Computed values

1. SnHfO4 (tin hafnium oxide) (space group Pmn2_1): r²SCAN mass density 8.104 g/cm3, mean nearest-neighbour distance 2.067 Å, a 3.208 Å, b-axis length 9.602 Å, unit cell dimension c 4.804 Å, average distance from the Hf site to its 6 nearest neighbors 2.086 Å
2. Sc4Co (space group P-1): HSE atomic volume 20.9 Å^3/atom
3. ScTi5Ru2Al4 (space group I4mm): r²SCAN atomic volume 15.8 Å^3/atom
4. Mg2CdHgTe4 (magnesium cadmium mercury telluride) (space group I-4): BEEF-vdW mh* (harmonic average over directions) 0.262 m_e, Hill-averaged shear modulus GH 12.24 GPa, E_Hill 32.56 GPa, elastic tensor component C11 41.49 GPa, elastic tensor component C12 26.89 GPa
5. Mg2Cd3S3Se2 (space group R3m): HSE (remark: without LO-TO splitting) highest phonon wavenumber at q = 0 (without LO–TO splitting) 363 cm-1
6. intermetallic Mo2Fe (space group P-3m1), at p = 2.5 GPa: r²SCAN atomic volume 14.3 Å^3/atom
7. Mg2Zn5S7 (space group R3m): GGA-PBEsol total (electronic + ionic) dielectric constant 8.4
8. Cu2ZnI4 (copper zinc iodide) (space group I-42m): GGA-PBEsol computed lowest direct bandgap 1.661 eV [observed: Cu2ZnI4 (I-42m): band gap = 3.1 eV (film, optical absorption)]
9. BaGaSi (space group Pmmm): r²SCAN computed energy gap 0.00 eV
10. PtPdPb (space group C2/m): PET-OMat-S (machine-learned potential) atomic volume 18.8 Å^3/atom
11. metacinnabar (mercury(II) sulfide): HSE computed energy gap 0.46 eV [observed: HgS (F-43m): optical gap = 0.54 eV (film, absorption edge from transmission and reflection)]
12. Mg2Al2S3Te2 (space group P-3m1), at p = 3 GPa: r2SCAN+D3(BJ) atomic volume 22.4 Å^3/atom
13. CaC2N2Se2 (space group C2/c): HSE atomic volume 19.4 Å^3/atom
14. Lu2BiSbO6 (space group R3), +1% biaxial strain parallel to (0001), zero out-of-plane strain: SCAN0 computed lowest direct bandgap 5.292 eV
15. Rh3Zn2Sb (rhodium zinc antimonide) (space group P-3m1), +2% [11-20] uniaxial strain: PET-OMat-S (machine-learned potential) E(ε) − E(0) 2.565 meV per atom, tension-positive uniaxial stress 2.869 GPa
16. HfPt2SSe5 (space group P3m1): r2SCAN+D3(BJ) (remark: without LO-TO splitting) highest phonon wavenumber at q = 0 (without LO–TO splitting) 318 cm-1
17. carbon (C) (space group R-3m), [1-100]–[0001] shear strain: +3.6%: r2SCAN+rVV10 mean nearest-neighbour distance 1.418 Å, shortest C–neighbor distance in the first coordination shell 1.418 Å, maximum distance from C to its first-shell neighbors 1.418 Å
18. Ga3Al2As4Sb (space group R3m): r²SCAN lowest Γ-point phonon frequency excluding acoustic modes (imaginary reported as negative) 40.98 cm-1
19. CsTiO6I (space group P312), biaxial ε∥ = -3%, (0001) plane: r²SCAN total (electronic + ionic) dielectric constant 9.3
20. InAl2N2P (space group Cm): HSE atomic volume 15.2 Å^3/atom
21. MgHg2Cd2S5 (magnesium mercury cadmium sulfide) (space group Imm2), keeping the MgHg2Zn2S5 lattice: HSE computed energy gap 1.71 eV
22. thortveitite-type scandium pyrosilicate, biaxial ε∥ = +3%, (100) plane: rigid-ion Morse (force field) atomic volume 12.1 Å^3/atom [observed: unstrained Sc2Si2O7 (C2/m): volume = 11.47 Å³/atom (diffraction)]
23. CdSb2 (cadmium antimonide) (space group I4_122): HSE computed lowest direct bandgap 0.685 eV
24. intermetallic SrRhGa3 (space group I4mm): r²SCAN room-temperature resistivity 27.8 uOhm cm